Computed values

rhombohedral ordered In₀.₅Ga₀.₅S (R3m, No. 160), 2D sheet, 2 layers by DFT-LDA (remark: doubtful) → electron affinity 5.1 eV
monoclinic MnSb₄ (C2/m, No. 12) by DFT (PBE) → shortest distance between two atoms 2.610 Å
tetragonal ordered In₀.₅Al₀.₅Sb (P4̄m2, No. 115) by DFT (PBE) → lattice constant a 4.526 Å, lattice constant c 6.413 Å, density 4.870 g/cm³, mean distance to the nearest neighbour 2.743 Å, mean distance from In to its 4 nearest neighbours 2.838 Å
tetragonal Cr₂Tl (I4/mmm, No. 139), (100) facet, 7.6 Å film by DFT (r2SCAN) (remark: doubtful) → surface energy 1.4 J/m²
rhombohedral ordered AlP₀.₂₅As₀.₅Sb₀.₂₅ (R3m, No. 160) by DFT (PBE) → lowest optical phonon at the zone centre (negative if imaginary) 48.90 cm⁻¹
orthorhombic Ge₂N₂O (Cmc2₁, No. 36), (010) facet, 5.8 Å film by DFT (PBE) → surface energy 1.4 J/m²
trigonal ordered In₀.₅Ga₀.₅P (P3m1, No. 156), neutral indium vacancy defect (Vac_In), 36-atom cell by DFT (PBEsol) (remark: doubtful) → computed widest gap near the Fermi level 0.546 eV [expt.: In0.5Ga0.5P (phase not stated): band gap = 1.83 eV (p-type)]
InGa2AlO6 (Cm), Cd substituting for Ga (site 1 of 2), 1 in 6 by DFT (PBEsol) → substitution energy 4.4 eV
hexagonal boron nitride (P6̄m2, No. 187), 2D sheet, 2 layers by r2SCAN+rVV10 → computed smallest direct gap 5.240 eV [expt.: BN (hexagonal (layered), P63/mmc): smallest direct gap = 6.42 eV (film, 300 K, photocurrent excitation spectroscopy)]
orthorhombic TiIrO₄ (Cmmm, No. 65), (010) facet, 6.5 Å film by MACE-MPA-0 (machine-learned potential) → surface energy 0.6 J/m²
rhombohedral Mg₂AsI (R3m, No. 160), (112̄0) facet, 6.6 Å film by DFT-LDA (remark: doubtful: the cell's symmetry or starting geometry may have kept it from a lower structure) → computed band gap 1.2 eV
NaBi, (110) film, about 12 Å thick ({100} on the underlying cubic axes), with Li for the outermost Na by DFT (PBEsol) (remark: doubtful) → density of states within about 0.2 eV of the Fermi level 0.613 states/eV per atom